Computed values

Formula	Symmetry	System	Theory	Remark	Result	experiment
lithium tetraborate (Li$_{2}$B$_{4}$O$_{7}$)	I4$_{1}$cd	-	HSE06	-	atomic volume 9.3 A^3/atom	volume = 8.89 Å³/atom (diffraction)
MnNb2O6	Pbcn	-	HSE06+D3	D3 may have made this false	calculated minimum direct band gap 3.74 eV	-
strontium nitrate (Sr(NO$_{3}$)$_{2}$)	Pa$\bar{3}$	-	SCAN	-	elastic modulus C$_{33}$ 51.1 GPa; elastic modulus C$_{44}$ 20.4 GPa; elastic modulus C$_{66}$ 20.4 GPa	C44 = 14.6 GPa (single crystal, 293 K, ultrasonic)
Rh2TiSn	I4/mmm	-	r2SCANh	-	unit-cell edge length a 4.104 angstrom; cell parameter along the c axis 7.295 angstrom	-
Be2SiO4	R-3	-	optB88-vdW	-	elastic modulus C$_{33}$ 382 GPa; elastic modulus C$_{44}$ 85.8 GPa; elastic modulus C$_{66}$ 89.7 GPa	C33 = 391 GPa (phenacite, single crystal, 298 K), C44 = 91.4 GPa
kagome-staircase nickel orthovanadate	-	-	HSE06	-	unit-cell edge length a 5.928 angstrom; lattice parameter b 11.383 angstrom; cell parameter along the c axis 8.232 angstrom	a = 5.932, b = 11.385, c = 8.239 Å (299 K, diffraction, on the paper's own axes)
ilmenite-type magnesium titanate	-	-	revPBE+D3	the highest of several in any direction	longitudinal-optical (LO) phonon frequency at the Brillouin zone center 800 cm-1	-
chalcopyrite silver gallium sulfide	I$\bar{4}$2d	r2SCAN-optimized structure	PBE0	-	calculated E$_{g}$ 2.91 eV	band gap = 2.55 eV (chalcopyrite)